CuHf2Si3 (P2_1/m, no. 11) by DFT (r2SCAN) → volume 15.1 Å3/atom
ScCu3O3 (Pnna, no. 52) by DFT (r2SCAN) → ΔHf -1.65 eV/atom
Ti4B2N (Pmn21) by DFT (r2SCAN) → shear modulus μ 167 GPa, modulus of elasticity 395 GPa
Ni7Co3La2 (P6/mmm, no. 191) by DFT (r2SCAN) → calculated density 8.44 g/cm³, E_hull (compound itself excluded from the hull) 51 meV per atom, cohesive energy of the solid 4.69 eV/atom, total density of states (TDOS) at EF 0.98 per eV per atom
dinickel boride (Cmce, no. 64) by DFT (r2SCAN) → B0 251 GPa; vs experimental value: Ni2B (I4/mcm): bulk modulus = 236.8 GPa (powder, high-pressure X-ray diffraction)
Fe4Co9Al3 (Pm-3m) by OFR2 → volume 11.2 Å3/atom
VAgLiO4 (Imma, no. 74) by DFT (r2SCAN) → B0 94 GPa
CsPbVSe4 (P21/c) by r²SCAN+rVV10 → ΔHf -0.94 eV/atom
GaGe2As (R3m, no. 160) by hybrid DFT (HSE06) → calculated bandgap energy 0.89 eV
VNiPt2 (I4/mmm) by DFT (r2SCAN) → B0 241 GPa
WNbAlMgN4 (Pmma, no. 51) by DFT (r2SCAN) → volume 9.6 Å3/atom
Cu2Rb3Br3Cl6 (R-3c, no. 167) by hybrid DFT (HSE06) → calculated bandgap energy 1.51 eV
NbMo6S8 (R-3) by DFT (r2SCAN) → net spin moment 0.08 μ_B/atom
delafossite silver iron oxide (R-3m, no. 166) by r²SCAN+U → ΔHf -1.17 eV/atom
tetragonal iron hemiboride, plane: (0 0 1), along: 1 0 0 by DFT (r2SCAN) → ideal shear strength on the (001) plane along the a axis 29.1 GPa, shear strain at peak stress 30 %
Fe3Mn2Ge (P6_3/mmc, no. 194), (11-20) surface by DFT (r2SCAN) → vacuum work function 3.72 eV